{"compound": "Ca₂PbI₆", "space_group": "P3̄1m", "method": "rev-vdW-DF2", "bulk modulus B [GPa]": 14}
{"compound": "HfTi₂Zn₂Al₂", "space_group": "C2/m", "system": "+2.25% biaxial strain in the (001) plane, other dimensions held", "method": "WC", "calculated band gap [eV]": 0.00}
{"compound": "Li₂GeSe₃", "space_group": "Imm2", "method": "AM05", "average volume per atom [Å³/atom]": 24.1}
{"compound": "Cs₂WO₃", "space_group": "P6̄2c", "method": "r²SCAN", "bulk modulus B [GPa]": 22}
{"compound": "LuLiSSe", "space_group": "C2/m", "method": "HSE06", "calculated direct band gap [eV]": 2.783}
{"compound": "chalcopyrite AgGaS₂", "method": "r²SCAN", "average volume per atom [Å³/atom]": 21.7, "measured": "volume 21.15 Å³/atom (diffraction)"}
{"compound": "TiPt3Li2", "space_group": "Cmmm", "method": "GGA-PBEsol", "bulk modulus B [GPa]": 152}
{"compound": "ThSi2-type YSi₂", "method": "PET-OMat-S (machine-learned potential)", "average volume per atom [Å³/atom]": 19.3, "measured": "YSi2 (P6/mmm): volume 17.71 Å³/atom (diffraction)"}
{"compound": "LaGa2Sb", "space_group": "P4/mmm", "method": "r²SCAN", "calculated band gap [eV]": 0.00}
{"compound": "IrMn₇", "space_group": "Fm3̄m", "method": "BLYP", "total magnetic moment per atom [μB/atom]": 0.21}
{"compound": "V₂WSiGe₅", "space_group": "P1", "method": "r²SCAN+rVV10", "electronic density of states near the Fermi level (within about 0.2 eV) [states/eV per atom]": 0.438}
{"compound": "La₂Ti₂HfZrPt₄", "space_group": "C222", "method": "GGA-PBEsol", "average volume per atom [Å³/atom]": 21.5}
{"compound": "Ta₈Ru₃In", "space_group": "P4/mmm", "method": "MACE-MPA-0 (machine-learned potential)", "ΔH_f [eV/atom]": -0.15}
{"compound": "ScNi₂B₂C", "space_group": "I4/mmm", "method": "GGA-PBEsol", "electronic density of states near the Fermi level (within about 0.4 eV) [states/eV per atom]": 0.446, "Voigt–Reuss–Hill shear modulus [GPa]": 74.12, "Young's modulus E in the Hill approximation [GPa]": 199.3, "elastic tensor component C11 [GPa]": 283.2, "elastic tensor component C12 [GPa]": 205.9, "elastic tensor component C13 [GPa]": 140.3}
{"compound": "C10H4N2S2", "space_group": "P-1", "system": "+1% biaxial strain in the (010) plane, other dimensions held", "method": "r²SCAN+D3(BJ)", "remark": "doubtful", "CBM effective mass [mₑ]": 2.21}
{"compound": "Cr₈Ru", "space_group": "I4/mmm", "method": "GAM", "electronic density of states near the Fermi level (within about 0.2 eV) [states/eV per atom]": 1.011}
{"compound": "CaRh₂S₆", "space_group": "P3̄1m", "method": "BLYP", "remark": "doubtful: the average over energy may be far from the value at the Fermi level itself, and can even change the other way", "electronic density of states near the Fermi level (within about 0.2 eV) [states/eV per atom]": 0.456}
{"compound": "scheelite-type ZrSiO₄", "system": "at 4 GPa", "method": "r²SCAN", "average volume per atom [Å³/atom]": 9.7, "measured": "ZrSiO4 (I41/a) at ambient pressure: volume 10.09 Å³/atom (diffraction)"}
{"compound": "C₄H₁₂P₁₀S₈", "space_group": "P1̄", "method": "r²SCAN+D3(BJ)", "bulk modulus B [GPa]": 15}
{"compound": "C13H10N4S5", "space_group": "C2", "system": "at 2 GPa", "method": "r²SCAN+D3(BJ)", "average volume per atom [Å³/atom]": 10.9}
{"compound": "Ti₂Rh", "space_group": "I4/mmm", "system": "-1.5% uniaxial strain along [001]", "method": "MS-PBEl", "average volume per atom [Å³/atom]": 15.2}
{"compound": "SrPbF6", "space_group": "R-3", "method": "GGA-PBEsol", "remark": "without LO-TO splitting", "highest-frequency Γ mode without LO–TO splitting [cm^-1]": 508}
{"compound": "ZnIrBr₆", "space_group": "P3̄", "method": "PET-OMAD-S (machine-learned potential)", "average volume per atom [Å³/atom]": 25.5}
{"compound": "Si₃C₂Sn", "space_group": "P3m1", "system": "+1.5% biaxial strain in the (0001) plane", "method": "MACE-MPA-0 (machine-learned potential)", "average volume per atom [Å³/atom]": 16.0}